First-principles data

* TaBaSe2 (space group P-6m2, no. 187): PET-OMAD-S (machine-learned potential) (remark: without LO-TO splitting) highest phonon wavenumber at q = 0 (without LO–TO splitting) 258 cm⁻¹
* PbBe3O4 (space group P-62c, no. 190): MACE-MPA-0 (machine-learned potential) bulk modulus 130 GPa
* ordered Zr0.5Ti0.5O2 (space group Cmmm, no. 65), [100]–[010] shear strain: +3%: PBEsol (remark: without LO-TO splitting) highest phonon wavenumber at q = 0 (without LO–TO splitting) 783 cm⁻¹ [expt.: unstrained Zr0.5Ti0.5O2 (alloy, Pbcn): highest zone-centre phonon 799 cm⁻¹ (Raman spectroscopy)]
* SrAg2BiP (space group I4mm, no. 107), cell parameters taken from SrPd2BiP: LDA density of electronic states g(E) within roughly 0.2 eV on either side of the Fermi level 0.364 states/eV per atom
* K3LaCl6 (space group Fm-3m, no. 225): r2SCAN volumetric mass density 2.107 g/cm^3, mean NN distance 3.029 angstrom, lattice constant a 11.39 angstrom, ⟨d_NN⟩ (Cl site, 2-fold coordination) 2.848 angstrom
* NaBi3 (space group Pm-3m, no. 221): MACE-MPA-0 (machine-learned potential) VRH shear modulus G 12.68 GPa, Young's modulus E in the Hill approximation 34.55 GPa, second-order elastic constant C11 54.02 GPa, second-order elastic constant C12 35.60 GPa, second-order elastic constant C44 15.71 GPa, ν_VRH 0.362
* Ga4Sb3Bi (space group Pm): PBEsol cell volume per atom 29.3 Å^3/atom
* CuH2 (space group P4_2/mnm, no. 136): HSEsol calculated electronic band gap 0.00 eV
* ordered Ge0.5Si0.5O2 (space group Pmmm, no. 47): PBE calculated direct band gap 2.604 eV
* ScMnSe3 (space group C2/m, no. 12): HSE06 max. atomic spin moment m_s 4.074 μB
* AsTe (space group P63/mmc), started as NiAs type: r2SCAN (remark: doubtful) ΔE relative to the B1 phase 113.3 meV atom⁻¹
* ordered GaSb0.8As0.2 (space group I-4m2, no. 119): PET-MAD-S 1.6 (machine-learned potential) cell volume per atom 27.6 Å^3/atom
* ordered Sc0.8Ga0.2N (space group I4/mmm, no. 139): r2SCAN softest optical mode frequency at q = 0 (negative if unstable) -85.16 cm⁻¹
* ordered Mg0.25Zn0.75O (space group P3m1, no. 156), (0001) plane strained biaxially by -1.6%: HSE06@PBE calculated electronic band gap 2.99 eV [expt.: Mg0.25Zn0.75O (alloy, wurtzite, P63mc): band gap 3.8 eV (film, 300 K, optical absorption)]
* PtBi2 (space group P31m): r2SCAN lattice constant a 6.629 angstrom, unit-cell parameter c 6.342 angstrom, volumetric mass density 12.65 g/cm^3, mean NN distance 2.787 angstrom [expt.: a = 6.571, c = 6.171 Å (trigonal layered, noncentrosymmetric P31m, single crystal, single-crystal X-ray diffraction); PtBi2 (pyrite, Pa-3): density 13.526 g/cm³ (298 K)]
* VW3 (space group Cmmm), -0.5% biaxial strain in the (001) plane: PBE density of electronic states g(E) within roughly 0.2 eV on either side of the Fermi level 0.482 states/eV per atom, ΔE vs. the undeformed cell 1.149 meV atom⁻¹, mean in-plane stress (negative in compression) -2.532 GPa
* tetragonal stannous oxide, (100) plane strained biaxially by +1.6%: LDA cell volume per atom 16.9 Å^3/atom [expt.: unstrained SnO (P4/nmm): volume 17.46 Å³/atom (diffraction)]
* Y4Pd4SiBi (space group P4/m, no. 83): AM05 density of electronic states g(E) within roughly 0.2 eV on either side of the Fermi level 0.593 states/eV per atom
* MnFe2Co (space group P-6m2, no. 187): PET-OMat-S (machine-learned potential) cell volume per atom 10.3 Å^3/atom
* Mg2ZrTiO6 (space group P4/mmm, no. 123): PBEsol calculated direct band gap 1.153 eV
* Pb3ZrTi2O9 (space group Pmm2), -0.8% biaxial strain in the (001) plane: PBE maximum first-shell O–neighbour separation r_max 2.118 angstrom, lattice strain perpendicular to the (001) planes 2.183 %
* LaPt5 (space group P6/mmm, no. 191), [1-100]–[11-20] shear strain: +5.4%: WC ΔE vs. the undeformed cell 12.01 meV atom⁻¹, shearing stress 3.904 GPa
* ZrGeO4 (space group I41/a), +1.2% biaxial strain in the (110) plane: rigid-ion Morse (force field) cell volume per atom 10.7 Å^3/atom [expt.: unstrained ZrGeO4 (I41/a): volume 10.41 Å³/atom (diffraction)]
* TiSiO4 (titanium orthosilicate) (space group Cmmm, no. 65), (001) plane strained biaxially by -1.5%: PBEsol softest optical mode frequency at q = 0 (negative if unstable) 125.3 cm⁻¹